Simulation summary

| formula | space group | system | functional | remark | result | measured |
|---|---|---|---|---|---|---|
| SnPTe3 | P2_1/m, monoclinic | - | TPSS | doubtful: it includes the strain energy of another functional's geometry | formation energy from the elements 0.0 eV/atom | - |
| InGa6N7 | R3m, rhombohedral | - | vdW-DF2 | - | theoretical direct gap Eg,dir 0.726 eV | - |
| Fe7Co3PdNi3 | P4mm, tetragonal | - | rVV10 | - | D(E) averaged from about 0.4 eV below to about 0.4 eV above EF 1.043 states/eV per atom; spin polarization ratio near the Fermi energy -38.52 %; max. atomic spin moment ms 2.684 μB | - |
| TiMo4Ge3 | I4/mmm | - | DFT-PBEsol | - | atomic volume 15 A^3/atom | - |
| wurtzite GaP | P63mc | - | hybrid DFT (HSE06) | - | theoretical direct gap Eg,dir 2.169 eV; harmonic average of the effective mass of holes over crystal directions 0.284 m0 | GaP (F-43m): hole mass 0.67 m_e (300 K); GaP (P63mc): band gap 2.19 eV (nanostructure, film, 10 K, photoluminescence excitation) |
| ZrTa6Nb2 | P-3m1, trigonal | - | DFT (r2SCAN) | - | D(E) averaged from about 0.2 eV below to about 0.2 eV above EF 1.352 states/eV per atom | - |
| MgRuGa | Amm2 | - | DFT-PBEsol | - | bulk modulus B 134 GPa | - |
| CdAl2O4 | Imma, orthorhombic | constrained to the CdFe2O4 lattice | DFT-PBEsol | - | bulk modulus B 138 GPa | - |
| Lu3Sc3P2As3Sb | Cm, monoclinic | - | HSE12s | - | D(E) averaged from about 0.4 eV below to about 0.4 eV above EF 0.087 states/eV per atom | - |
| Lu2S3 | R-3m, rhombohedral | - | r²SCAN+rVV10 | - | harmonic average of the effective mass of holes over crystal directions 0.806 m0 | - |
| Hf3Co8Au | R3m | - | rMS-RPBEl | - | D(E) averaged from about 0.4 eV below to about 0.4 eV above EF 0.884 states/eV per atom; spin polarization ratio near the Fermi energy -37.99 %; max. atomic spin moment ms 1.384 μB | - |
| C5H9NO3S | P1, triclinic | - | PET-OMat-S+D3(BJ) (machine-learned potential) | - | atomic volume 9 A^3/atom | volume 9.70 Å³/atom (298 K, diffraction) |
| CaC4O4 | I41/amd | - | WC | doubtful: it includes the strain energy of another functional's geometry | formation energy from the elements -1.2 eV/atom | - |
| CO2 | R-3c, rhombohedral | - | r²SCAN+D3(BJ) | - | electron effective mass 0.70 m0 | - |
| Al3VC2P2 | P-3m1, trigonal | constrained to the Ti3VC2P2 lattice | hybrid DFT (HSE06) | - | D(E) averaged from about 0.4 eV below to about 0.4 eV above EF 0.268 states/eV per atom | - |
| LuRuZn4 | F-43m | - | DFT-PBEsol | doubtful: the average over energy may be far from the value at the Fermi level itself, and can even change the other way | D(E) averaged from about 0.2 eV below to about 0.2 eV above EF 0.620 states/eV per atom | - |
| VMoNi8 | P4/m | +0.8% uniaxial strain along [100] | r²SCAN+SOC | - | D(E) averaged from about 0.2 eV below to about 0.2 eV above EF 1.098 states/eV per atom | - |
| C14H10 | P21 | at 4 GPa | rVV10 | doubtful: the cell isn't fully relaxed | theoretical Eg 2.4 eV | - |
| 4H-SiC | - | shear strain of +1.5% between the [1-100] and [11-20] directions | DFT (r2SCAN) | - | electron effective mass 0.35 m0 | unstrained SiC (4H, P63mc): electron mass 0.36 m_e (300 K) |
| CdI2-type SiS2 | - | pressure: 8 GPa | r²SCAN+D3(BJ) | - | atomic volume 16 A^3/atom | SiS2 (I-42d) at ambient pressure: volume 21.34 Å³/atom (diffraction) |
| C2H12N12O4 | C2/c | at 3 GPa | HSE06+D3 | - | theoretical Eg 3.3 eV | - |
| WFe3Ni4 | I4/mmm, tetragonal | - | DFT-PBEsol | - | total magnetic moment per atom 0.9 Bohr magnetons per atom | - |
| PbRuO3 | P2_1/m, monoclinic | - | HSEsol | - | bulk modulus B 90 GPa | PbRuO3 (orthorhombic perovskite Pbnm, Pnma): bulk modulus 189.8 GPa (powder, 300 K, synchrotron XRD in diamond anvil cell) |
| Mn3Ru4Zn | R-3m | on the lattice of Ta3Ru4Zn | DFT-PBEsol | - | total magnetic moment per atom 1.0 Bohr magnetons per atom | - |